Compound & Space group & System & measured & Theory & Remark & Result \\
\hline
AgSbSe2 & P4/mmm, tetragonal & uniaxial strain ∥ [110]: +1.5% & - & DFT (LDA) & - & average DOS within approximately ±0.2 eV of the Fermi level 0.276 states/eV per atom; average electron speed at the Fermi level 4.363 10⁵ m/s; strain energy E_s 1.989 meV per atom; uniaxial normal stress (compression negative) 1.796 GPa \\
Cu2CN2 & I4/mmm, tetragonal & (100) in-plane biaxial strain of -0.75% & - & vdW-DF-cx & - & minimum optical phonon frequency ω_min at the Γ point (imaginary modes negative) 51.06 1/cm \\
Zr3TiGaAl3 & Pm, monoclinic & - & - & DFT-PBE & - & ΔE_f -0.44 eV per atom \\
InGaP2 & P-4m2, tetragonal & - & InGaP2 (alloy, F-43m): electron mass = 0.092 m_e (film, optically detected cyclotron resonance) & DFT-r2SCAN & - & electron effective mass 0.10 mₑ \\
L10 CoNi & P4/mmm & at 15 GPa & - & rev-vdW-DF2 & - & computed electronic band gap 0.00 eV \\
InGaAlP3 & P3m1 & - & - & MACE-MPA-0 (machine-learned potential) & - & polycrystalline shear modulus in the Voigt-Reuss-Hill approximation 37.88 GPa; E_Hill 98.16 GPa; elastic stiffness constant C11 138.7 GPa; elastic stiffness constant C12 57.85 GPa; elastic stiffness constant C13 45.54 GPa; elastic stiffness constant C33 145.5 GPa \\
ZrNbCN & P4/mmm, tetragonal & uniaxial strain ∥ [001]: -1% & - & DFT-PBEsol & - & average strain perpendicular to the loading direction 0.146 % \\
CsLiTa2O6 & Fm-3m & - & - & DFT-r2SCAN & - & ΔE_f -2.66 eV per atom \\
natisite-type Li2TiSiO5 & - & - & - & rigid-ion Morse (force field) & doubtful: it relaxed to a cell whose proportions differ from the given one's by over 8% & average volume per atom 9.7 Å³ per atom \\
Zr5CN4 & R-3m & at 6 GPa & - & DFT-PBEsol & - & ΔV/V -2.170 % \\
HgZnSe2 & P3m1, trigonal & uniaxial strain ∥ [0001]: +2% & - & DFT-PBEsol & - & minimum optical phonon frequency ω_min at the Γ point (imaginary modes negative) 30.92 1/cm \\
Na2TaNbO6 & P4/mmm & - & - & DFT (LDA) & - & ΔE_f -2.97 eV per atom \\
W4S3Se5 & P3m1, trigonal & (0001) in-plane biaxial strain of +1% & - & PBE+D3(BJ) & - & (0001) out-of-plane strain -0.351 % \\
AsZrN2Cl & I-4m2, tetragonal & - & - & DFT-PBEsol & - & average volume per atom 16.2 Å³ per atom \\
SiC & P3m1, trigonal & - & SiC (cubic, beta, F-43m): formation enthalpy = -65.3 kJ/mol (298.15 K) & DFT-PBEsol & - & ΔE_f -0.27 eV per atom \\
Li2CuBi & Fm-3m, cubic & - & - & DFT-PBEsol & - & average DOS within approximately ±0.2 eV of the Fermi level 0.336 states/eV per atom; average electron speed at the Fermi level 7.417 10⁵ m/s \\